Simulation summary

KH2PO3S in Cm, monoclinic / WC / enthalpy of formation: -1.55 eV atom⁻¹
LiAgIn2Se4 in Fmm2, orthorhombic / sX-LDA (remark: doubtful: it includes the strain energy of another functional's geometry) / relative energy E_rel (reference: I-4 ordering): 8.249 meV per atom
Nb2Mo5Co in Pmmm, orthorhombic / HSE06 hybrid DFT / magnetic moment per atom: 0.24 μB/atom
Lu3HfN4 in Cmmm, orthorhombic, keeping the Y3HfN4 lattice / MS-PBEl / density of states within about 0.2 eV of the Fermi energy: 0.137 states/eV per atom
NbSi2O6 in P-31m, trigonal / r2SCAN meta-GGA / density of states within about 0.2 eV of the Fermi energy: 0.632 states/eV per atom
RbGaP in C2/m, monoclinic / HSE06 hybrid DFT / calculated bandgap energy: 1.05 eV
LuBiO4 in P21/c, -0.5% uniaxial strain along [001] / HSE06 hybrid DFT / calculated bandgap energy: 2.38 eV
Al5Sn3 in P4/mmm, tetragonal / r2SCAN meta-GGA / density of states within about 0.2 eV of the Fermi energy: 0.413 states/eV per atom
Co6BPb2 in P-62m, hexagonal / PET-OMat-S (machine-learned potential) / elastic constant C44: 32.00 GPa / Poisson's ratio (Voigt–Reuss–Hill average): 0.422
Ta6W5Mo in Immm, orthorhombic / HSE06 hybrid DFT / density of states within about 0.4 eV of the Fermi energy: 0.653 states/eV per atom
Hf2Ni4ZnAl in P-3m1 / r2SCAN meta-GGA / volume: 14.1 Å³ per atom
IrCo6 in R-3m, rhombohedral / r2SCAN meta-GGA / density of states within about 0.2 eV of the Fermi energy: 0.820 states/eV per atom / spin polarization near the Fermi level: -64.27 % / highest spin moment of any atom: 2.025 Bohr magnetons
Ag3NO3Se in R3c / DFT (PBEsol) / length of lattice vector a: 8.365 Å / unit-cell edge length c: 11.62 Å / calculated density: 6.574 g/cm³ / ⟨d_NN⟩: 1.859 Å [lab value: a = 8.462, c = 11.372 Å (crystal structure determination)]
Ga2O3 in Pnma / PET-MAD-S 1.6 (machine-learned potential) (remark: doubtful: a label or description may not fit the structure that was computed) / volume: 11.5 Å³ per atom [lab value: Ga2O3 (C2/m): volume 10.44 Å³/atom (273 K, diffraction)]
SnC (tin monocarbide) in P-4m2, tetragonal / LAK / volume: 19.1 Å³ per atom
Fe3Al2Si in P-3m1, trigonal / r2SCAN meta-GGA / density of states within about 0.2 eV of the Fermi energy: 0.763 states/eV per atom
AgPd2Zn in P4/mmm, tetragonal, relaxed from Cmmm / DFT (PBEsol) / Debye temperature from elastic constants: 275.5 K
Cd2GaBiO6 in R3, rhombohedral / MACE-MPA-0 (machine-learned potential) / enthalpy of formation: -1.30 eV atom⁻¹
Ca2TaO4 in I4/mmm, tetragonal / MACE-MPA-0 (machine-learned potential) / enthalpy of formation: -2.95 eV atom⁻¹
SiH8 in I-4m2, tetragonal, under an applied pressure of 1 GPa / GW (G₀W₀@r²SCAN) / calculated lowest direct bandgap: 10.92 eV
UAsS in P4/nmm, tetragonal / r2SCAN meta-GGA (remark: doubtful) / elastic constant C44: 54.68 GPa / Poisson's ratio (Voigt–Reuss–Hill average): 0.229 / polycrystalline longitudinal sound velocity: 4.270 km s⁻¹ / transverse elastic wave velocity in the polycrystal: 2.531 km s⁻¹ / Debye temperature from elastic constants: 300.3 K
Ru3Ir2Ni2 in R-3m, rhombohedral, biaxially strained by +1% in the (10-10) plane / HSE06 hybrid DFT / density of states within about 0.2 eV of the Fermi energy: 0.843 states/eV per atom
BaBe2ZnB2O6F2 in P-3, trigonal, under an applied pressure of 8 GPa / HSE06 hybrid DFT / relative volume variation: -7.474 %
VTe (vanadium monotelluride) in Cmcm, orthorhombic, biaxially strained by -2% in the (001) plane / DFT (PBEsol) / highest spin moment of any atom: 1.947 Bohr magnetons / energy difference ΔE with respect to the unstrained lattice: 4.235 meV per atom / average of the two in-plane principal stresses (tension taken as positive): -1.516 GPa
CsAsH in C2/m / HSE06 hybrid DFT / electron effective mass m*: 0.44 m_e
Pt3SSe2Te3 in P3m1, trigonal / HSE06 hybrid DFT / density of states within about 0.2 eV of the Fermi energy: 0.182 states/eV per atom
ordered Zr0.5Ti2.5GaO in Amm2, orthorhombic / HSE06 hybrid DFT / calculated bandgap energy: 0.00 eV
SrCoRh4P2 in Immm, orthorhombic / HSE06 hybrid DFT / density of states within about 0.2 eV of the Fermi energy: 0.344 states/eV per atom
delafossite ScCuO2 in R-3m, +4.5% biaxial strain in the (0001) plane, other dimensions held / r2SCAN meta-GGA / calculated lowest direct bandgap: 2.511 eV [lab value: unstrained ScCuO2 (3-layer polytype, R-3m): optical gap 3.88 eV (powder, UV-vis absorption spectra)]
MoSi4C5 in R3m, rhombohedral, biaxially strained by +0.5% in the (0001) plane / r2SCAN meta-GGA / density of states within about 0.2 eV of the Fermi energy: 0.127 states/eV per atom / energy difference ΔE with respect to the unstrained lattice: 0.920 meV per atom / average of the two in-plane principal stresses (tension taken as positive): 2.827 GPa
hcp titanium, biaxially strained by +0.5% in the (11-20) plane / r2SCAN meta-GGA / volume: 17.4 Å³ per atom [lab value: unstrained Ti (P63/mmc): volume 17.66 Å³/atom (diffraction)]
MnAl (manganese aluminum) in P4/mmm, tetragonal / DFT (PBEsol) / volume: 12.7 Å³ per atom